Within BEEF-vdW, LaOsAl4 [Pmma] (+1.2% biaxial strain in the (010) plane) is found to have a volume per atom of 19.8 Å3/atom. Within LAK, RbKNaAuF6 [No. 216] is found to have an electronic density of states near the Fermi level (within about 0.2 eV) of 0.912 states/eV per atom. ScLaSe3 [P21/m] was studied in DFT-HSE06, where its volume per atom equals 27.3 Å3/atom. Within DFT-HSE06, Pd4Ag3Sn2 [No. 12] is found to have a calculated band gap E_g of 0.00 eV. Within DFT-r2SCAN, delta-Pd2Al3 is found to have a bulk modulus of 141 GPa. Bi-I was studied in PET-OMAD-S (machine-learned potential), where its volume per atom equals 34.4 Å3/atom. Experimentally, it has a volume of 35.38 Å³/atom (diffraction). Within DFT-r2SCAN, Cd4La3LuPd8 [No. 166] is found to have a formation energy from the elements of -0.70 eV per atom. Li3N [No. 191] (-2% biaxial strain in the (0001) plane) was studied in AM05, where its volume per atom equals 10.6 Å3/atom. Measurements on unstrained Li3N (P6/mmm) find a volume of 11.36 Å³/atom (diffraction). Mn2PtPdNi2 [P4/mmm] was studied in DFT (LDA), where its net spin moment equals 1.31 Bohr magnetons per atom. Within WC, Mo2Ag2CoAl3 [No. 99] is found to have a net spin moment of 0.26 Bohr magnetons per atom. VMoPd8 [No. 83] was studied in SevenNet-0 (machine-learned potential), where its bulk modulus equals 177 GPa. Ga2AlN2P [No. 156] (at 10 GPa) was studied in DFT-r2SCAN, where its electronic density of states near the Fermi level (within about 0.2 eV) equals 0.082 states/eV per atom. Within PET-OMat-S (machine-learned potential), Ta6NbWC4N4 [No. 42] (-1% uniaxial strain along [010]) is found to have an energy difference ΔE with respect to the unstrained lattice of 1.745 meV/atom and a uniaxial stress (+ tensile, − compressive) of -5.097 GPa. Within DFT-HSE06, Ba2BiI [No. 166] is found to have a calculated band gap E_g of 1.51 eV. InAlSe2 [No. 122] was studied in DFT-HSE06, where its calculated band gap E_g equals 2.03 eV. BaPbF6 [R-3] was studied in DFT-PBEsol, where its C33 equals 105.2 GPa, its C44 equals 15.23 GPa, its longitudinal sound velocity v_l (polycrystalline) equals 3.227 km s⁻¹, its isotropic aggregate V_S equals 1.878 km s⁻¹ and its elastic-constant Debye temperature T_D equals 251.5 K. SrNa2S2 [No. 164] was studied in DFT-PBEsol, where its formation energy from the elements equals -1.50 eV per atom. SrMnAl3 [No. 221] was studied in SevenNet-l3i5 (machine-learned potential), where its formation energy from the elements equals -0.10 eV per atom. Within DFT-PBEsol, KYO2 [No. 194] is found to have a volume per atom of 15.7 Å3/atom. Within DFT (LDA), RuCu5Al [No. 160] is found to have an electronic density of states near the Fermi level (within about 0.2 eV) of 0.600 states/eV per atom. U3Si2C2 [No. 139] was studied in HLE17, where its electronic density of states near the Fermi level (within about 0.2 eV) equals 1.349 states/eV per atom, its spin polarisation near the Fermi level equals 79.71 % and its largest local spin magnetic moment μ_spin equals 2.794 μ_B. Within OFR2, WRu3CoSi5 [No. 99] is found to have an electronic density of states near the Fermi level (within about 0.2 eV) of 0.478 states/eV per atom. Within DFT (LDA), CoGaGe [No. 129] (+2.4% biaxial strain in the (001) plane, other dimensions held) is found to have an electronic density of states near the Fermi level (within about 0.2 eV) of 0.647 states/eV per atom, an energy difference ΔE with respect to the unstrained lattice of 14.68 meV/atom and a mean in-plane stress (negative in compression) of 6.614 GPa. Within DFT-PBEsol, Pt4Rh [No. 87] is found to have a formation energy from the elements of -0.01 eV per atom. AlTi4W5 [No. 123] was studied in EAM (force field) (remark: doubtful: it relaxed to a cell whose proportions differ from the given one's by over 8%), where its C44 equals 114.2 GPa, its Poisson's ratio ν_H in the Hill approximation equals 0.326, its longitudinal sound velocity v_l (polycrystalline) equals 5.581 km s⁻¹, its isotropic aggregate V_S equals 2.839 km s⁻¹ and its elastic-constant Debye temperature T_D equals 371.6 K. Within PET-OMat-S (machine-learned potential), CeRu2As2 [No. 139] is found to have a C44 of 46.86 GPa, a Poisson's ratio ν_H in the Hill approximation of 0.281, a longitudinal sound velocity v_l (polycrystalline) of 4.455 km s⁻¹, an isotropic aggregate V_S of 2.457 km s⁻¹ and an elastic-constant Debye temperature T_D of 309.2 K. Within HSE12, a sheet of PuBr3 is found to have a largest local spin magnetic moment μ_spin of 4.989 μ_B. TiMo3 [Fm-3m] (+1% biaxial strain in the (111) plane) was studied in r²SCAN+rVV10, where its electronic density of states near the Fermi level (within about 0.2 eV) equals 0.788 states/eV per atom and its mean Fermi speed equals 5.663 10⁵ m/s. ScAu3O6 [P-1] was studied in DFT-HSE06, where its calculated band gap E_g equals 2.51 eV. Within DFT-PBEsol, Zr3Fe2Co [P4/mmm] is found to have a net spin moment of 0.13 Bohr magnetons per atom. Within SevenNet-l3i5 (machine-learned potential), Ag2CuTiSe4 [I-4] is found to have a G_H of 10.52 GPa, a polycrystalline Young's modulus (Hill) of 29.59 GPa, a C11 of 62.72 GPa, a C12 of 48.83 GPa, a C13 of 47.21 GPa and a C33 of 60.61 GPa. Ta4Nb5 [No. 139] was studied in DFT-PBEsol (remark: without LO-TO splitting), where its top zone-centre optical mode equals 189 1/cm.